First-principles data

zirconium silicide (ZrSi2) (Cmmm) / r2SCAN / states at the Fermi level: 0.28 per eV per atom
BaZrS3 (Cc) / HSE06 / calculated least direct gap: 1.00 eV / calculated band gap with spin-orbit coupling: 0.94 eV; vs observed: BaZrS3 (distorted perovskite, Pnma): band gap 1.81 eV (ceramic, 300 K, photoluminescence); BaZrS3 (orthorhombic perovskite, Pnma): band gap 1.96 eV (single crystal, 80 K, photoluminescence)
ErCu3O2(SeO3)2Cl francisite / r2SCAN+U / net moment without 4f moments: 3 μB per formula unit / magnetisation without 4f moments: 0.17 T
Ag2FeGeSe4 (Pmn2_1) / r2SCAN / field gradient Vzz (Ag): -4.44 ×10²¹ V/m² / field gradient's asymmetry (Ag): 0.58 / field gradient Vzz (Fe): -12.4 ×10²¹ V/m² / field gradient's asymmetry (Fe): 0.37 / field gradient Vzz (Ge): 0.92 ×10²¹ V/m² / field gradient's asymmetry (Ge): 0.79